Simulation summary

formula	space group	case	theory	remark	result	experiment
TiSnTe4	P2/m	-1% uniaxial strain along [010]	PBE+D3(BJ)	-	lattice constant a 6.191 angstrom; cell parameter along the b axis 3.791 angstrom; unit-cell edge length c 7.292 angstrom; volumetric mass density 6.578 g cm⁻³; ⟨d_NN⟩ 2.792 angstrom; minimum first-shell coordination distance d_min of Ti 2.752 angstrom	-
Mo5Ag	P2/m	-1% uniaxial strain along [001]	PBE	-	lattice constant a 2.707 angstrom; cell parameter along the b axis 4.519 angstrom; unit-cell edge length c 7.879 angstrom; volumetric mass density 10.13 g cm⁻³; ⟨d_NN⟩ 2.683 angstrom; minimum first-shell coordination distance d_min of Ag 2.707 angstrom	-
PrNiO3	No. 62	-	PBE+U	-	lattice constant a 5.483 angstrom; cell parameter along the b axis 7.760 angstrom; unit-cell edge length c 5.479 angstrom	a = 5.375, b = 7.619, c = 5.415 Å (diffraction, on the paper's own axes)
Ti2VCu3	No. 156	at 15 GPa	PBEsol	-	lattice constant a 2.539 angstrom; unit-cell edge length c 13.10 angstrom; volumetric mass density 7.658 g cm⁻³; ⟨d_NN⟩ 2.522 angstrom; mean distance between the vanadium site and the 12 closest atoms 2.602 angstrom	-
tantalum pentoxide (Ta2O5)	No. 25	-2% isotropic strain within the (001) plane	PBE	-	lattice constant a 3.789 angstrom; cell parameter along the b axis 7.268 angstrom; unit-cell edge length c 6.319 angstrom; volumetric mass density 8.434 g cm⁻³; ⟨d_NN⟩ 1.929 angstrom; minimum first-shell coordination distance d_min of Ta 1.910 angstrom	unstrained Ta2O5 (α, tetragonal): density = 8.53 g/cm³ (X-ray)
La2TiCoO6	No. 225	at 16 GPa	r2SCAN	-	lattice constant a 7.582 angstrom; volumetric mass density 7.323 g cm⁻³; ⟨d_NN⟩ 2.051 angstrom; minimum first-shell coordination distance d_min of Co 1.897 angstrom; longest Co bond length in the first coordination shell 1.897 angstrom; change in cell volume -8.954 %	-
CrMnO4	No. 65	-	PBE	-	lattice constant a 6.284 angstrom; cell parameter along the b axis 6.291 angstrom; unit-cell edge length c 2.890 angstrom; volumetric mass density 4.968 g cm⁻³; ⟨d_NN⟩ 1.897 angstrom; minimum first-shell coordination distance d_min of O 1.897 angstrom	-
Zr10CrSb5	I422	+2% uniaxial strain along [110]	PBEsol	-	lattice constant a 11.16 angstrom; unit-cell edge length c 5.458 angstrom; volumetric mass density 7.692 g cm⁻³; ⟨d_NN⟩ 2.829 angstrom; minimum first-shell coordination distance d_min of Sb 2.729 angstrom; longest Sb bond length in the first coordination shell 3.265 angstrom	-
PbGeO2	Cm	-	rev-vdW-DF2	-	lattice constant a 4.978 angstrom; cell parameter along the b axis 4.862 angstrom; unit-cell edge length c 11.60 angstrom; volumetric mass density 7.381 g cm⁻³; ⟨d_NN⟩ 2.000 angstrom; β (conventional cell) 92.28 degrees	-
NaAuCl2	No. 38	at 2 GPa	PBEsol	doubtful	lattice constant a 3.939 angstrom; unit-cell edge length c 11.40 angstrom; longest Na bond length in the first coordination shell 3.096 angstrom	-
CdPbO2	-	sheet	PBEsol	-	lattice constant a 4.177 angstrom; ⟨d_NN⟩ 2.219 angstrom; distance between the outermost atomic planes 1.688 angstrom; minimum first-shell coordination distance d_min of Pb 2.354 angstrom; longest Pb bond length in the first coordination shell 2.354 angstrom	-
SnSSe	P-3m1	-	PBE+D3(BJ)	-	lattice constant a 3.754 angstrom; unit-cell edge length c 11.81 angstrom; volumetric mass density 5.291 g cm⁻³; ⟨d_NN⟩ 2.642 angstrom; minimum first-shell coordination distance d_min of S 2.611 angstrom; longest S bond length in the first coordination shell 2.611 angstrom	a = 3.723 Å (CdI2 type (C6))
Cu5AuSn2	No. 38	-	PBEsol	-	lattice constant a 4.281 angstrom; cell parameter along the b axis 5.692 angstrom; unit-cell edge length c 9.687 angstrom; volumetric mass density 10.58 g cm⁻³; ⟨d_NN⟩ 2.632 angstrom	-
hcp technetium	No. 194	-	PBEsol	-	lattice constant a 2.722 angstrom; unit-cell edge length c 4.355 angstrom; volumetric mass density 11.63 g cm⁻³; ⟨d_NN⟩ 2.685 angstrom; minimum first-shell coordination distance d_min of Tc 2.685 angstrom; longest Tc bond length in the first coordination shell 2.722 angstrom	a = 2.74, c = 4.39 Å (hcp, 293 K), density = 11.5 g/cm³ (hex)
Ga4As3Bi	No. 25	at 4 GPa	PBEsol	-	lattice constant a 4.033 angstrom; cell parameter along the b axis 8.086 angstrom; unit-cell edge length c 5.716 angstrom; volumetric mass density 6.348 g cm⁻³; ⟨d_NN⟩ 2.442 angstrom; minimum first-shell coordination distance d_min of As 2.399 angstrom	-
CsCl-type PdIn	-	at 6 GPa	PBEsol	-	lattice constant a 3.206 angstrom; volumetric mass density 11.15 g cm⁻³; ⟨d_NN⟩ 2.777 angstrom; minimum first-shell coordination distance d_min of Pd 2.777 angstrom; longest Pd bond length in the first coordination shell 2.777 angstrom; change in cell volume -3.827 %	PdIn (Pm-3m) at ambient pressure: a = 3.243 Å
Rb4GaVF12	P-3m1	-	PBEsol	-	lattice constant a 5.913 angstrom; volumetric mass density 3.717 g cm⁻³; ⟨d_NN⟩ 2.048 angstrom; minimum first-shell coordination distance d_min of Rb 2.682 angstrom; longest Rb bond length in the first coordination shell 2.960 angstrom	-
Sc4ZnPb	P-6m2	-	PBEsol	-	lattice constant a 4.927 angstrom; unit-cell edge length c 6.125 angstrom; volumetric mass density 5.834 g cm⁻³; ⟨d_NN⟩ 2.895 angstrom	-
CuPt-ordered GaAlAs2	R3m	+2.4% biaxial strain in the (0001) plane	PBE	-	lattice constant a 4.158 angstrom; unit-cell edge length c 19.67 angstrom; volumetric mass density 4.170 g cm⁻³; ⟨d_NN⟩ 2.490 angstrom; minimum first-shell coordination distance d_min of Ga 2.497 angstrom; longest Ga bond length in the first coordination shell 2.532 angstrom	-
ScTiN2	No. 123	P4/mmm ordered phase, 67% dissimilar pairs	PBE	-	lattice constant a 3.094 angstrom; unit-cell edge length c 13.07 angstrom; volumetric mass density 4.810 g cm⁻³; ⟨d_NN⟩ 2.179 angstrom	-
Ti4CN3	No. 65	-2% isotropic strain within the (001) plane	r2SCAN	-	lattice constant a 5.913 angstrom; cell parameter along the b axis 8.355 angstrom; unit-cell edge length c 3.046 angstrom; volumetric mass density 5.419 g cm⁻³; ⟨d_NN⟩ 2.086 angstrom; minimum first-shell coordination distance d_min of Ti 2.076 angstrom	-
Na4BaN2	I41/amd	at 4 GPa	PBE	-	lattice constant a 4.440 angstrom; unit-cell edge length c 28.72 angstrom; volumetric mass density 3.019 g cm⁻³; ⟨d_NN⟩ 2.380 angstrom; minimum first-shell coordination distance d_min of Na 2.221 angstrom; longest Na bond length in the first coordination shell 2.562 angstrom	-
In2GaAl2P5	No. 8	-1% isotropic strain within the (001) plane	PBE	-	lattice constant a 13.18 angstrom; cell parameter along the b axis 3.974 angstrom; unit-cell edge length c 9.864 angstrom; volumetric mass density 3.726 g cm⁻³; ⟨d_NN⟩ 2.412 angstrom; minimum first-shell coordination distance d_min of Al 2.366 angstrom	-
Li3CuO3	No. 136	+1.5% isotropic strain within the (001) plane	PBE	-	lattice constant a 8.902 angstrom; unit-cell edge length c 3.565 angstrom; volumetric mass density 3.112 g cm⁻³; ⟨d_NN⟩ 1.895 angstrom; minimum first-shell coordination distance d_min of Cu 1.849 angstrom; longest Cu bond length in the first coordination shell 1.899 angstrom	unstrained Li3CuO3 (Li3AuO3 type, P42/mnm): a = 8.71, c = 3.58 Å (powder, X-ray diffraction), density = 3.17 g/cm³ (powder)